Simulation summary

C6H6N4O2 [P-1] by r2SCAN+D3(BJ) => a-axis length 4.994 Å, unit cell dimension b 7.024 Å, c lattice constant 9.920 Å, volumetric mass density 1.707 g/cm^3, mean nearest-neighbour distance 1.151 Å, minimum first-shell distance around N 1.013 Å [measured: a = 5.025, b = 7.098, c = 10.12 Å (single crystal, 153 K, single-crystal diffraction, on the paper's own axes)]
Hf4FeZn3 [P4/mmm], no spin by r²SCAN => cell volume per atom 17.0 Å3/atom
indium tin sulfide In4SnS4 [Pa-3] by GGA-PBEsol => directionally averaged hole effective mass (harmonic mean) 0.482 m_e
In6N4PAs [P3m1], +2% biaxial strain in the (0001) plane, other dimensions held by GGA-PBEsol => average in-plane normal stress (+ tensile, − compressive) 3.898 GPa